Calculated properties

Crystal & Symmetry & Case & Functional & Computed energy gap [eV] & lab value \\
\hline
HfO6PbSnTi & No. 216 & at 9 GPa & HSE03 & 2.8 & - \\
CaGeHNi & No. 129 & +0.5% biaxial strain in the (100) plane & DFT-LDA & 0.0 & - \\
I4PbZn & No. 156 & - & HSE06@PBE & 2.0 & - \\
ordered AlSe0.5S0.5 & No. 31 & -0.8% uniaxial strain along [100] & r2SCAN meta-GGA & 2.0 & - \\
ordered RuGe0.75Si0.25 & No. 146 & - & r2SCAN meta-GGA & 0.2 & - \\
BiITe & No. 14 & - & PBE0@PBE & 2.2 & BiITe (P3m1): optical gap 0.45 eV (295 K, indirect edge, includes participating phonon energy, absorption edge) \\
N2SiZn & No. 156 & +2% biaxial strain in the (11-20) plane & HSE06@PBE & 1.8 & - \\
ordered In0.5Ga0.5S0.5Se0.5 & - & 2D form & HSEsol & 2.8 & - \\
Hf2Au3In3 & Amm2 & - & r2SCAN meta-GGA & 0.0 & - \\
calcite-type CO3Zn & - & - & DFT (PBE) & 3.6 & - \\
ordered AlP0.5Sb0.5 & No. 160 & Pm order with 50% unlike pairs & DFT (PBE) & 0.4 & - \\
Pt8Bi2Te & P4/mmm & at 4.5 GPa & DFT (PBE) & 0.0 & - \\
ordered InGa0.5Al0.5O3 & No. 187 & +2% biaxial strain in the (0001) plane, other dimensions held & HSE06 hybrid DFT & 2.9 & - \\
BMgNaO3 & No. 15 & - & PBE0@PBE & 6.4 & - \\
BrGe3I5 & No. 156 & - & HSE06@PBE & 2.4 & - \\
Na2Mg2CS & P4mm & +1.5% biaxial strain in the (001) plane & HSE06@PBE & 1.2 & - \\
Bi3GeScSe7 & No. 156 & +1.8% shear strain between [0001] and [11-20] & r2SCAN+rVV10 & 0.9 & - \\
SnZrGe2Se8 & Pmm2 & - & optB88-vdW & 0.0 & - \\
BInNP & No. 25 & - & HSE06 hybrid DFT & 0.0 & - \\
AlN & Fm-3m & - & GW (G0W0 from PBE) & 6.1 & AlN (2H, P63mc): band gap 6.2 eV (direct) \\
Ga2O3 & No. 206 & - & DFT (PBE) & 2.2 & Ga2O3 (phase not stated): band gap 4.8 eV (native surface oxide on Ga) \\
cubic InP & No. 216 & +2.4% shear strain between [110] and [001] & GW (G0W0 from PBE) & 1.1 & unstrained InP (F-43m): band gap 1.41 eV \\
InS & Pnnm & +3.6% biaxial strain in the (100) plane & PBE+D2 & 1.1 & unstrained InS (Pnnm): band gap 1.9 eV (single crystal, 300 K, optical measurements) \\
In2AlGaAs4 & P3m1 & at 3 GPa & HSE06 hybrid DFT & 1.1 & - \\
InNbO4 & No. 119 & on the lattice of ScNbO4 & DFT (PBE) & 1.8 & - \\
CuW3 & No. 65 & at 4.5 GPa & PBE+rVV10L & 0.0 & - \\
PbS2Zn & No. 187 & - & DFT (PBE) & 0.0 & - \\
NaNbO3 & Pm-3m & - & HSE06 hybrid DFT & 2.9 & band gap 3.29 eV (cubic perovskite) \\
ZnGeN2 & R3m & - & HSE06 hybrid DFT & 0.5 & ZnGeN2 (Pna21): band gap 3.3 eV (approximate value) \\
GeIn3S7Sb & No. 156 & - & HSE06 hybrid DFT & 1.1 & - \\
BaO6SnZr2 & No. 25 & -1% biaxial strain in the (001) plane & PBE0@PBE & 4.9 & - \\
SbGa4AlN6 & P3m1 & on the lattice of YGa4AlN6 & r2SCAN meta-GGA & 0.0 & - \\